DFT results

crystal; space group; case; theory; remark; result; lab value
monoclinic CaClI; C2/m, monoclinic; [001] axis strained uniaxially by -1.5%; GW (G0W0@HSE06); -; computed band gap 6.81 eV; -
orthorhombic PbCuSeTe; Amm2, orthorhombic; -; rVV10; -; "density of states within about 0.4 eV of the Fermi level 0.478 states/eV per atom; highest zone-centre vibration of the computed cell 177.7 cm⁻¹"; -
tetragonal Zr2SiP3; P-4m2, tetragonal; -; DFT-PBEsol; -; lowest optical phonon at the zone centre (negative if imaginary) 97.55 cm⁻¹; -
hexagonal scandium titanium nitride (ScTiN); P-6m2, hexagonal; -; DFT-PBEsol; -; "shear modulus (Hill average) 84.41 GPa; Young's modulus (Hill average) 209.0 GPa; elastic constant C11 312.0 GPa; elastic constant C12 80.60 GPa; elastic constant C13 42.86 GPa; elastic constant C33 253.5 GPa"; -
hcp Al; P6_3/mmc, hexagonal; -; hybrid DFT (HSE06); -; "density of states within about 0.2 eV of the Fermi level 0.365 states/eV per atom; mean Fermi velocity 16.59 10⁵ m/s"; -
tetragonal tantalum ruthenium silicide (TaRu2Si); P4/mmm, tetragonal; -; DFT-PBEsol; -; "elastic constant C13 219.5 GPa; elastic constant C33 396.6 GPa; elastic constant C44 116.1 GPa; Drude plasma energy (mean over directions) 5.876 eV; Drude plasma energy (in the basal plane) 6.739 eV; Drude plasma energy (along c) 3.570 eV"; -
tetragonal zirconium niobium arsenide (ZrNbAs); I4/mmm, tetragonal; in the ZrNbSb lattice; TM; -; density of states within about 0.2 eV of the Fermi level 0.581 states/eV per atom; -
HfTi3Zn2; P4mm; -; PET-OMat-S (machine-learned potential); -; energy of formation -0.17 eV per atom; -
tetragonal intermetallic SrTiPt2Ga; I-4m2, tetragonal; biaxial ε_∥ = -1%, (001) plane; HISS; -; "density of states within about 0.2 eV of the Fermi level 0.679 states/eV per atom; energy relative to the unstrained cell 1.679 meV/atom; mean in-plane stress, positive in tension -1.131 GPa"; -
orthorhombic intermetallic FeCo; Amm2, orthorhombic; -; TASK; -; "density of states within about 0.4 eV of the Fermi level 0.865 states/eV per atom; spin polarisation near the Fermi level -73.31 %; largest spin moment on one atom 2.772 μB"; FeCo (Pm-3m): ordered moment = 2.8 μB (for Fe, ordered alloy, approximate, neutron diffraction and magnetization)
tetragonal intermetallic Pd3Au; I4/mmm, tetragonal; under 8 GPa; optB88-vdW; -; computed band gap 0.00 eV; -
orthorhombic intermetallic RuCuAl2; Cmme, orthorhombic; -; WC; doubtful: it includes the strain energy of another functional's geometry; energy of formation -0.49 eV per atom; -
scheelite-type YVO4; I41/a; -; hybrid DFT (HSE06); -; volume 11.8 Å³ per atom; YVO4 (I41/amd): volume = 13.28 Å³/atom (diffraction)
trigonal barium calcium selenide (Ba2CaSe3); P-3m1, trigonal; -; DFT (r2SCAN); -; "elastic constant C13 29.82 GPa; elastic constant C33 70.71 GPa; elastic constant C44 32.87 GPa; Poisson's ratio (Hill average) 0.252; longitudinal speed of sound in a polycrystal 4.049 km/s; transverse speed of sound in a polycrystal 2.332 km/s"; -
NbRu5Al4; P4/mmm; -; PET-OMat-S (machine-learned potential); -; energy of formation -0.59 eV per atom; -
tetragonal strontium molybdenum sulfide (SrMoS4); I4_1/a, tetragonal; -; r2SCAN+D3(BJ)-ATM; -; volume 25.8 Å³ per atom; -
RuPt2; Cmcm; -; DFT (r2SCAN); -; "density of states within about 0.4 eV of the Fermi level 1.415 states/eV per atom; Drude plasma energy (mean over directions) 5.134 eV; resistivity times mean free path, ρλ (mean over directions) 6.555 10⁻¹⁶ Ω m²"; -
tetragonal HgPb4S3Se2; I4mm, tetragonal; -; DFT (r2SCAN); -; energy of formation -0.55 eV per atom; -
tetragonal intermetallic La2ScAg3; P4/mmm, tetragonal; -; DFT-PBEsol; -; volume 23.7 Å³ per atom; -
NaS; P-1; -; DFT (r2SCAN); -; volume 24.3 Å³ per atom; NaS (R-3m): volume = 26.23 Å³/atom (diffraction)
monoclinic barium lead selenide (BaPbSe3); C2/m, monoclinic; -; hybrid DFT (HSE06); -; mean distance from Pb to its 4 nearest neighbours 3.003 Å; -
monoclinic magnesium vanadium oxide (Mg3VO4); P2/c, monoclinic; biaxial ε_∥ = -1.2%, (100) plane; PET-OMat-S (machine-learned potential); without LO-TO splitting; top optical phonon 570 cm⁻¹; -
triclinic CH2N4; P1, triclinic; -; r2SCAN+D3(BJ); without LO-TO splitting; top optical phonon 3286 cm⁻¹; -
tetragonal Cu2LuLaO2Te2; P4mm, tetragonal; -; DFT-PBEsol; without LO-TO splitting; top optical phonon 454 cm⁻¹; -
rhombohedral gallium oxide (Ga2O3); R-3, rhombohedral; -; DFT-PBEsol; -; "lowest optical phonon at the zone centre (negative if imaginary) 133.2 cm⁻¹; mean lattice thermal conductivity at 300 K 7.545 W/(m K); lattice thermal conductivity across the c axis at 300 K 8.301 W/(m K); lattice thermal conductivity along the c axis at 300 K 6.033 W/(m K); mean lattice thermal conductivity at 300 K with a single isotope of each element 7.572 W/(m K)"; Ga2O3 (β, C2/m): thermal conductivity = 0.2 W/(cm K), thermal conductivity = 21 W/(m K)
monoclinic Rb2SiF2Cl4; C2/m, monoclinic; -; WC; doubtful: it includes the strain energy of another functional's geometry; energy of formation -2.11 eV per atom; -
monoclinic Au2Mg2Sr2SiGe3; C2, monoclinic; -; AM05; -; computed band gap 0.00 eV; -
monoclinic sodium lithium indium oxide (Na4LiInO4); C2, monoclinic; -; hybrid DFT (HSE06); -; "highest zone-centre vibration of the computed cell 539.1 cm⁻¹; energy of mixing from Li5InO4 and Na5InO4 in the C2/m structure 33.15 meV/atom"; -
monoclinic Cd5MgS4Se2; Cm, monoclinic; -; evGW0@PBEsol; -; computed smallest direct gap 2.154 eV; -
NiLi7; Fm-3m; on the lattice of NiAg7; DFT (LDA); -; net moment 0.00 μB per atom; -
cubic rubidium palladium hydride (Rb2PdH6); Fm-3m, cubic; [110] axis strained uniaxially by +0.8%; DFT-PBEsol; -; "energy relative to the unstrained cell 0.063 meV/atom; uniaxial stress, positive in tension 0.150 GPa"; -
tetragonal intermetallic Mn3FeAg2Al6; I4mm, tetragonal; -; PET-OMat-S (machine-learned potential); -; "transverse speed of sound in a polycrystal 3.099 km/s; elastic Debye temperature 426.1 K"; -